C3H6N2O4 (P21/c): calculated and measured properties

Volume: calculated: r2SCAN+rVV10 8.68 Å³/atom | experiment: 9.26 Å³/atom (100 K, diffraction)